Within HSE06, BeS5Zn4 (I-4) is found to have a mean atomic volume of 18.7 Å^3/atom.
Within r²SCAN, alpha-distrontium divanadate is found to have a mean atomic volume of 14.6 Å^3/atom. As measured, Sr2V2O7 (P41) has a volume of 14.50 Å³/atom (diffraction).
Sr5Sn2P6 (Pbam) was studied in r2SCAN+rVV10, where its mean atomic volume equals 26.8 Å^3/atom.
Co2FeAl (Fm-3m) was studied in r²SCAN, where its mean atomic volume equals 11.3 Å^3/atom.
Nb3P (P42/n) was studied in r²SCAN, where its mean atomic volume equals 16.4 Å^3/atom.
IrMoSi (Pnma) was studied in r²SCAN, where its mean atomic volume equals 14.2 Å^3/atom.
eta-carbide CFe6Mo6 was studied in r²SCAN, where its mean atomic volume equals 12.9 Å^3/atom.
Pd3Se4Y (Pm-3n) was studied in r²SCAN, where its mean atomic volume equals 21.4 Å^3/atom.
calcium metastannate (CaSnO3) (Pnma) was studied in r2SCANh, where its mean atomic volume equals 12.3 Å^3/atom. In the lab, CaSnO3 (Pnma) shows a volume of 12.42 Å³/atom (diffraction).
Within HSE06, Ga5HfLa3O14 (P321) is found to have a mean atomic volume of 13.4 Å^3/atom.
AlSe3Si (P-31m) was studied in r²SCAN, where its mean atomic volume equals 23.9 Å^3/atom.
Within r²SCAN, CCuZr3 (Cmcm) is found to have a mean atomic volume of 17.2 Å^3/atom.
Within r2SCAN+rVV10, Ti4NbIn3 (P4/mmm) is found to have a mean atomic volume of 18.3 Å^3/atom.
AsCdIn3Te4 (P1) was studied in r²SCAN, where its mean atomic volume equals 34.5 Å^3/atom.
Within r²SCAN, Au6Sr2Zn3 (R-3c) is found to have a mean atomic volume of 20.5 Å^3/atom.
Bi5S2Se5 (C2/m) was studied in r2SCAN+rVV10, where its mean atomic volume equals 28.0 Å^3/atom.
bixbyite holmia was studied in r²SCAN, where its mean atomic volume equals 14.6 Å^3/atom. Measurements on Ho2O3 (Ia-3) find a volume of 14.91 Å³/atom (diffraction).
Within r²SCAN, Nb3O6Zr (R-3) is found to have a mean atomic volume of 14.1 Å^3/atom.
GaIn3O10Ti2 (P21) was studied in r2SCAN+U, where its mean atomic volume equals 11.3 Å^3/atom.
Within r2SCAN+rVV10, Mg2HgTe3 (Imm2) is found to have a mean atomic volume of 33.8 Å^3/atom.
Lu2SiO5 (P21/c) was studied in r²SCAN, where its mean atomic volume equals 12.2 Å^3/atom. Measurements on it find a volume of 12.04 Å³/atom (diffraction).
Within HSE06+D3, wurtz-stannite CdLi2S4Sn is found to have a mean atomic volume of 21.6 Å^3/atom. Experimentally, it has a volume of 22.48 Å³/atom (296 K, diffraction).
La3YS6 (R-3) was studied in r2SCAN+rVV10, where its mean atomic volume equals 28.8 Å^3/atom.
Within r2SCAN+rVV10, Bi3S6Si (Cmc21) is found to have a mean atomic volume of 24.7 Å^3/atom.
Within r²SCAN, lanthanum monogermanide (LaGe) (Cmcm) is found to have a mean atomic volume of 26.9 Å^3/atom. In experiments on LaGe (Cmcm), the volume is 26.46 Å³/atom (diffraction).
Within vdW-DF-cx, PSe4Y (P-1) is found to have a mean atomic volume of 26.1 Å^3/atom.
F6HgMg2 (P42/mnm) was studied in r²SCAN, where its mean atomic volume equals 12.7 Å^3/atom.
Pm2Se3 (Pnma) was studied in r²SCAN, where its mean atomic volume equals 26.4 Å^3/atom.
Bi3Se4 (R-3m) was studied in optB88-vdW, where its mean atomic volume equals 29.7 Å^3/atom. In experiments on it, the volume is 29.67 Å³/atom (diffraction).
Ag3MgF6 (P21/c) was studied in r²SCAN, where its mean atomic volume equals 13.3 Å^3/atom.
Within r²SCAN, CuIn3Na2 (Cm) is found to have a mean atomic volume of 24.4 Å^3/atom.
Within vdW-DF3-opt2, SeTa2 (P4/nmm) is found to have a mean atomic volume of 18.8 Å^3/atom. Experimentally, it has a volume of 18.67 Å³/atom (diffraction).